Q: What does PBE give for zinc aluminate (I4₁/amd, No. 141)?
A: The a is 5.783 Å and the c-axis lattice parameter is 8.176 Å.

Task: estimate the PBEsol result for substitutional hafnium on the tantalum site in D022 tantalum trialuminide (I4/mmm, No. 139) (sublattice concentration 1/9).
Answer: a 3.839 Å, c-axis lattice parameter 8.542 Å, avg. dopant–NN distance (12 neighbors) 2.834 Å and lattice volume change on a per-atom basis 0.876 %

Q: What does PBEsol give for Mo substituting for V in Hf2VTiSi4 (Pm) (1 in 4)?
A: The a is 5.053 Å, the unit-cell parameter b is 3.690 Å, the c-axis lattice parameter is 6.579 Å, the avg. dopant–NN distance (7 neighbors) is 2.647 Å and the lattice volume change on a per-atom basis is 0.244 %.

Task: estimate the r2SCAN result for SnSi7 (P-43m).
Answer: a 5.578 Å

Q: What does PBEsol give for Pb substituting for Cd in TiCd (P4/nmm) (5.56% Pb)?
A: The a is 2.873 Å, the c-axis lattice parameter is 8.910 Å, the avg. dopant–NN distance (12 neighbors) is 3.060 Å and the lattice volume change on a per-atom basis is 1.145 %.

Task: estimate the PBEsol result for substitutional silicon on the aluminum site in Al₄CuPt (I422, No. 97) (sublattice concentration 1/16).
Answer: a 6.071 Å, c-axis lattice parameter 4.959 Å, avg. dopant–NN distance (15 neighbors) 2.963 Å and lattice volume change on a per-atom basis -0.529 %

Task: estimate the PBEsol result for substitutional aluminum on the tin site (site 1 of 2) in tin nitride (P31c, No. 159) (sublattice concentration 1/12).
Answer: a 9.045 Å, c-axis lattice parameter 6.524 Å, avg. dopant–NN distance (4 neighbors) 1.887 Å and lattice volume change on a per-atom basis -2.280 %

Q: What does PBEsol give for substitutional manganese on the cadmium site in zinc-blende cadmium telluride (sublattice concentration 1/16)?
A: The a is 6.477 Å, the avg. dopant–NN distance (4 neighbors) is 2.687 Å and the lattice volume change on a per-atom basis is -0.892 %.

Q: What does PBEsol give for Y2ScGaN4 (R3m)?
A: The a is 3.287 Å and the c-axis lattice parameter is 31.43 Å.

Q: What does PBE give for ordered Si₂.₅Ge₁.₅C (Cm, No. 8)?
A: The a is 6.237 Å, the unit-cell parameter b is 3.602 Å and the c-axis lattice parameter is 15.17 Å.

Q: What does PBE give for substitutional magnesium on the silver site (site 2 of 2) in Cu₃Ag₃N₂ (P4̄m2, No. 115) (sublattice concentration 1/12)?
A: The a is 4.113 Å, the c-axis lattice parameter is 8.089 Å, the avg. dopant–NN distance (2 neighbors) is 2.050 Å and the lattice volume change on a per-atom basis is 0.093 %.

Task: estimate the PBEsol result for Sn₄Ge₅Si₅ (P1, No. 1).
Answer: a 4.131 Å, unit-cell parameter b 5.830 Å and c-axis lattice parameter 14.78 Å

Q: What does PBE+D3(BJ) give for P substituting for Se (next to 3 Sn) in ZrSn3Se8 (P-3m1) (1 in 24)?
A: The a is 7.666 Å, the c-axis lattice parameter is 5.871 Å, the avg. dopant–NN distance (3 neighbors) is 2.596 Å and the lattice volume change on a per-atom basis is -1.353 %.

Q: What does LDA give for substitutional tantalum on the niobium site in N-phase sodium niobate (sublattice concentration 1/8)?
A: The a is 5.427 Å, the c-axis lattice parameter is 13.56 Å, the avg. dopant–NN distance (6 neighbors) is 1.975 Å and the lattice volume change on a per-atom basis is 0.000 %.

Q: What does PBEsol give for HfO2 (P42/nmc)?
A: The a is 3.570 Å, the c-axis lattice parameter is 5.141 Å, the theoretical density is 10.67 g/cm^3, the mean NN distance is 2.076 Å and the min. internuclear distance is 2.076 Å.
When HfO2 (phase not stated) is measured, the density is 10.108 g/cm³ (X-ray diffraction).

Q: What does PBE+D3(BJ) give for In2Ga2Se3Te (P3m1)?
A: The a is 3.979 Å and the c-axis lattice parameter is 16.36 Å.

Task: estimate the LDA result for ordered Cd₀.₂Zn₀.₈Se (I4̄m2, No. 119).
Answer: a 3.997 Å, c-axis lattice parameter 28.48 Å, theoretical density 5.613 g/cm^3, mean NN distance 2.438 Å and min. internuclear distance 2.417 Å

Q: What does PBEsol give for substitutional hydrogen on the fluorine site in wurtzite lithium fluoride (P6₃mc, No. 186) (sublattice concentration 1/18)?
A: The a is 3.100 Å, the c-axis lattice parameter is 4.795 Å, the avg. dopant–NN distance (4 neighbors) is 1.879 Å and the lattice volume change on a per-atom basis is 0.006 %.

Q: What does PBE give for substitutional tin on the indium site in InSc₂N₃ (P3̄m1, No. 164) (sublattice concentration 1/6)?
A: The a is 3.241 Å, the c-axis lattice parameter is 15.82 Å, the avg. dopant–NN distance (6 neighbors) is 2.248 Å and the lattice volume change on a per-atom basis is -0.237 %.

Task: estimate the PBE result for diamond-cubic Ge (Fd-3m).
Answer: a 5.763 Å, theoretical density 5.040 g/cm^3, mean NN distance 2.496 Å and Ge–neighbour distance averaged over the 4 closest atoms 2.496 Å
Experimentally, it has a = 5.66 Å (diamond) and a density of 5.36 g/cm³ (diamond cubic).

Task: estimate the r2SCAN result for substitutional oxygen on the nitrogen site (site 2 of 2) in NbTaN (P31m, No. 157) (sublattice concentration 1/9).
Answer: a 5.293 Å, c-axis lattice parameter 4.976 Å, avg. dopant–NN distance (6 neighbors) 2.175 Å and lattice volume change on a per-atom basis 0.121 %

Q: What does PBE give for zirconia (Pnma, No. 62)?
A: The a is 6.529 Å, the unit-cell parameter b is 4.040 Å and the c-axis lattice parameter is 9.777 Å.

Q: What does r2SCAN give for substitutional sodium on the lithium site in cubic lithium sulfide (sublattice concentration 1/32)?
A: The a is 5.724 Å, the avg. dopant–NN distance (4 neighbors) is 2.604 Å and the lattice volume change on a per-atom basis is 1.747 %.

Task: estimate the PBEsol result for AlScYN₃ (P3m1, No. 156).
Answer: a 3.180 Å and c-axis lattice parameter 7.704 Å

Q: What does PBE give for orthorhombic PdSe2 (Pbca)?
A: The a is 6.226 Å, the unit-cell parameter b is 6.289 Å, the c-axis lattice parameter is 6.290 Å, the theoretical density is 7.130 g/cm^3, the mean NN distance is 2.494 Å and the min. internuclear distance is 2.437 Å.
As measured, it has a = 5.77, b = 5.91, c = 7.73 Å (orthorhombic puckered pentagonal layered, single crystal, 300 K, Pbca setting, single-crystal X-ray diffraction, on the paper's own axes) and a density of 6.77 g/cm³ (distorted pyrite-type orthorhombic).

Q: What does PBEsol give for ScGaAlN3 (Imm2)?
A: The a is 3.000 Å, the unit-cell parameter b is 4.338 Å, the c-axis lattice parameter is 8.948 Å, the theoretical density is 5.238 g/cm^3, the mean NN distance is 2.070 Å and the min. internuclear distance is 2.034 Å.

Q: What does r2SCAN give for GaMg₆Sb (Pmm2, No. 25)?
A: The a is 5.079 Å, the unit-cell parameter b is 6.163 Å and the c-axis lattice parameter is 5.512 Å.

Task: estimate the PBEsol result for substitutional indium on the silicon site in silicon carbide (R3m, No. 160) (+2% (111) epitaxial strain, dopant fraction 1/16).
Answer: a 3.144 Å, c-axis lattice parameter 7.596 Å, avg. dopant–NN distance (4 neighbors) 2.148 Å and lattice volume change on a per-atom basis 1.018 %

Q: What does PBE give for 2H-ScCuO2 (P63/mmc)?
A: The a is 3.244 Å, the c-axis lattice parameter is 11.43 Å, the theoretical density is 4.479 g/cm^3, the mean NN distance is 1.912 Å and the min. internuclear distance is 1.839 Å.
Measurements on it find a = 3.219, c = 11.404 Å (300 K, diffraction).

Q: What does PBE+D3(BJ) give for Al₂Ga₅InSe₈ (P3m1, No. 156)?
A: The a is 3.795 Å and the c-axis lattice parameter is 32.25 Å.

Task: estimate the PBE result for substitutional vanadium on the titanium site in TiZrHfN₃ (P3m1, No. 156) (sublattice concentration 1/4).
Answer: a 3.168 Å, c-axis lattice parameter 7.666 Å, avg. dopant–NN distance (6 neighbors) 2.188 Å and lattice volume change on a per-atom basis -0.621 %

Q: What does PBE give for chalcopyrite copper gallium diselenide?
A: The a is 5.687 Å, the c-axis lattice parameter is 11.29 Å, the theoretical density is 5.297 g/cm^3, the mean NN distance is 2.446 Å and the min. internuclear distance is 2.436 Å.
As measured, it has a = 5.596, c = 11.004 Å (chalcopyrite) and a density of 5.56 g/cm³ (chalcopyrite).